Simulation summary

At the GFN1-xTB (tight binding) level, Ge in P43212 (-1.2% uniaxial strain along [110]) (remark: without LO-TO splitting) shows a maximum zone-center phonon frequency (no LO-TO splitting) of 218 cm^-1. In experiments on unstrained Ge (Fd-3m), the highest zone-centre phonon is 301 cm⁻¹ (Raman spectroscopy).